{"compound": "V2MoTe6", "space_group": "C2/m, #12", "system": "uniaxial strain ∥ [010]: -2.25%", "method": "rVV10", "remark": "without LO-TO splitting", "highest optical phonon frequency at Γ [cm^-1]": 302}
{"compound": "Zr4TiHfN6", "space_group": "P3m1, #156", "method": "DFT-PBEsol", "near-Fermi-level density of states (DOS, window half-width ≈ 0.4 eV) [states/eV per atom]": 0.323, "Hill shear modulus [GPa]": 164.1, "Hill-averaged Young's modulus [GPa]": 410.1, "stiffness matrix element C11 [GPa]": 478.8, "stiffness matrix element C12 [GPa]": 151.9, "stiffness matrix element C13 [GPa]": 185.3}
{"compound": "LiTaN2", "space_group": "I-42d", "method": "DFT-r2SCAN", "calculated density [g/cm3]": 6.833, "mean nearest-neighbor separation [Å]": 1.994, "lattice constant a [Å]": 4.799, "c-axis length [Å]": 9.114, "mean bond length between the Ta site and its 4 nearest neighbours [Å]": 1.939}
{"compound": "K2CuF2Br2", "space_group": "C2/m", "method": "PBEsol+U", "remark": "doubtful", "CBM effective mass [m0]": 3.18}
{"compound": "CdZn2HgSeTe3", "space_group": "Cm, #8", "system": "+2% biaxial strain parallel to (001)", "method": "DFT (LDA)", "mean atomic volume [Å³ per atom]": 29.3}
{"compound": "Ta2RuAl3", "space_group": "R-3m, #166", "method": "rev-vdW-DF2", "ΔE_f [eV/atom]": -0.38}
{"compound": "SrHfNb2O8", "space_group": "P-3m1", "method": "DFT-PBEsol", "CBM effective mass [m0]": 0.96}
{"compound": "CsNaGe2F6", "space_group": "Pm, #6", "method": "PBE0-1/3+SOC", "lowest zone-center optical phonon frequency (negative if imaginary) [cm^-1]": 37.52}
{"compound": "MgZn5S4Se2", "space_group": "P3m1, #156", "system": "+1% biaxial strain parallel to (0001)", "method": "PBEsol+D3(BJ)", "calculated band gap [eV]": 1.92}
{"compound": "HgCd2S2Se", "space_group": "Imm2, #44", "method": "DFT-PBEsol", "mean atomic volume [Å³ per atom]": 26.1}
{"compound": "K4H2ClBr", "space_group": "P2/m, #10", "method": "r²SCAN+D4", "calculated minimum direct band gap [eV]": 4.243}
{"compound": "Fr2TlInCl6", "space_group": "Fm-3m, #225", "method": "PBE0-1/3", "mean atomic volume [Å³ per atom]": 35.0}
{"compound": "Na2BrF", "space_group": "P4/mmm, #123", "method": "PET-MAD-S 1.6 (machine-learned potential)", "mean atomic volume [Å³ per atom]": 20.5}
{"compound": "ScNiMg", "space_group": "P-62m, #189", "method": "DFT (LDA)", "remark": "doubtful: it includes the strain energy of another functional's geometry", "ΔE_f [eV/atom]": -0.18}
{"compound": "TaNbN", "space_group": "P31m, #157", "method": "MACE-MPA-0 (machine-learned potential)", "bulk elastic modulus [GPa]": 279}
{"compound": "Sr2P", "space_group": "I4_1/amd, #141", "method": "DFT-PBEsol", "near-Fermi-level density of states (DOS, window half-width ≈ 0.2 eV) [states/eV per atom]": 0.803, "free-carrier plasma energy averaged over all directions [eV]": 1.624, "basal-plane Drude plasma energy ħω_p [eV]": 1.640, "unscreened plasma frequency along c [eV]": 1.591, "directionally averaged resistivity–mean free path product [10⁻¹⁶ Ω m²]": 43.57, "in-plane ρλ product [10⁻¹⁶ Ω m²]": 39.13}
{"compound": "AuGeAs2", "space_group": "C2/m, #12", "method": "DFT-PBEsol", "remark": "without LO-TO splitting", "highest optical phonon frequency at Γ [cm^-1]": 226}
{"compound": "cubic zirconium(III) nitride", "system": "+3% (111) biaxial strain, out-of-plane dimension fixed", "method": "HSEsol", "calculated band gap [eV]": 0.00, "experimental value": "unstrained ZrN (Fm-3m): band gap = 0 eV (a metal, no gap)"}
{"compound": "SnMoS4", "space_group": "Cm", "system": "+3% biaxial strain in the (100) plane", "method": "rVV10", "longest Mo–neighbour distance in the first coordination sphere [Å]": 2.537, "lattice strain Δd/d_0 of the (100) planes [%]": -1.801}
{"compound": "Cu4Ag", "space_group": "C2/m, #12", "method": "DFT-PBEsol", "mean atomic volume [Å³ per atom]": 12.5}
{"compound": "Cu2GaAl3", "space_group": "P-4m2, #115", "method": "DFT-HSE06", "remark": "without LO-TO splitting", "highest optical phonon frequency at Γ [cm^-1]": 308}
{"compound": "TaInS2", "space_group": "P-6m2, #187", "system": "uniaxial strain ∥ [0001]: -1.2%", "method": "DFT-PBEsol", "intrinsic resistivity at 300 K [μΩ·cm]": 44.1}
{"compound": "FeNi7", "space_group": "Fm-3m, #225", "system": "keeping the FePd7 lattice", "method": "BEEF-vdW", "near-Fermi-level density of states (DOS, window half-width ≈ 0.2 eV) [states/eV per atom]": 1.736, "spin polarisation in the vicinity of the Fermi level [%]": -81.70, "largest on-site spin moment [μB]": 3.206}
{"compound": "BeZnGe2N4", "space_group": "I-4, #82", "method": "PET-OMat-S (machine-learned potential)", "remark": "without LO-TO splitting", "highest optical phonon frequency at Γ [cm^-1]": 725}